Simulation summary

r²SCAN+rVV10 gives AuPtTi in P4/nmm, no. 129 an atomic volume of 16 Å³ per atom.
PBEsol gives Al₂C₂Hf₃Zr₃ in Cm, no. 8 an atomic volume of 17 Å³ per atom.
HSE06+D3 predicts that I₃Y in R-3, no. 148 has an atomic volume of 45 Å³ per atom. Experimentally, it has a volume of 42.23 Å³/atom (293 K, diffraction).
LDA+SOC gives AlCu₅Hg₂ in Fmmm, no. 69 an atomic volume of 13 Å³ per atom.
r²SCAN predicts that Cs₂GeI₄ in I4/mmm, no. 139 has an atomic volume of 48 Å³ per atom.
PET-OMat-S (machine-learned potential) predicts that Ge₂Hf₃Ni₄Si₂ in Immm, no. 71 has an atomic volume of 14 Å³ per atom.
r²SCAN gives CsLiCdO2 in P-1 an atomic volume of 17 Å³ per atom.
PBEsol gives Pu4O4ICl3 in I4mm an atomic volume of 20 Å³ per atom.
PBEsol predicts that Al₂CaZn₂ in I4/mmm, no. 139 (remark: doubtful: it relaxed to a cell whose proportions differ from the given one's by over 8%) has an atomic volume of 19 Å³ per atom.
PBEsol gives AlCu₂Mn Heusler alloy an atomic volume of 12 Å³ per atom. Measurements on it find a volume of 13.17 Å³/atom (diffraction).
PBEsol gives As₂La₃P in Immm, no. 71 an atomic volume of 28 Å³ per atom.
r²SCAN predicts that Zr2TiGaC in Cmcm has an atomic volume of 17 Å³ per atom.
MACE-MPA-0 (machine-learned potential) predicts that AgAu₆Ni₂PdSr₂ in C2, no. 5 has an atomic volume of 20 Å³ per atom.
PET-MAD-S 1.6 (machine-learned potential) predicts that Mg₂Se₂Sn₃Te₃ in Immm, no. 71 has an atomic volume of 28 Å³ per atom.
HSE06 predicts that AgK₂S₄V in Fddd, no. 70 has an atomic volume of 27 Å³ per atom. Experimentally, it has a volume of 26.18 Å³/atom (diffraction).
SevenNet-l3i5 (machine-learned potential) predicts that Al₂As₅Ga₈N₄P in Pm, no. 6 has an atomic volume of 18 Å³ per atom.
r²SCAN predicts that MgPdSi₂Sr in I-4m2, no. 119 has an atomic volume of 20 Å³ per atom.
r²SCAN+rVV10 gives ZrAgIn2 in P4/mmm an atomic volume of 20 Å³ per atom.
PBEsol0 gives AlIn₅Sb₆ in P31m, no. 157 an atomic volume of 33 Å³ per atom.
PBEsol predicts that Ir₄Ti₄Zr₅ in I4/m, no. 87 has an atomic volume of 18 Å³ per atom.
PBEsol gives La₃NbO₇ in Cmcm, no. 63 an atomic volume of 15 Å³ per atom. In experiments on it, the volume is 15.01 Å³/atom (diffraction).
MACE-MPA-0 (machine-learned potential) gives NiSi₂Ta₂ in C2/m, no. 12 an atomic volume of 14 Å³ per atom.
SG4 predicts that As₄HfNi₂Pd₂TiZr in Pm, no. 6 has an atomic volume of 16 Å³ per atom.
SevenNet-0 (machine-learned potential) gives F₁₈Ge₂SnSr₃ in Immm, no. 71 an atomic volume of 20 Å³ per atom.
PET-OMAD-S (machine-learned potential) predicts that As₂Ga₅P₂Sb in Cm, no. 8 has an atomic volume of 23 Å³ per atom.
PBEsol gives Nb₃TaW₄ in I4mm, no. 107 an atomic volume of 16 Å³ per atom.
HSE06 gives NaBeP in P-6m2 an atomic volume of 17 Å³ per atom.
r²SCAN gives Mg₈SiSn₃ in Pm-3m, no. 221 an atomic volume of 25 Å³ per atom.
PET-OMat-S (machine-learned potential) predicts that Hg₂STe₃Zn₂ in Cm, no. 8 has an atomic volume of 31 Å³ per atom.
PBEsol predicts that CdPb₂S₃ in Immm, no. 71 has an atomic volume of 24 Å³ per atom.
PBEsol gives CoMoRh₂ in Amm2, no. 38 an atomic volume of 13 Å³ per atom.
MACE-MPA-0 (machine-learned potential) gives Cu₂YZn in Pnma, no. 62 an atomic volume of 17 Å³ per atom.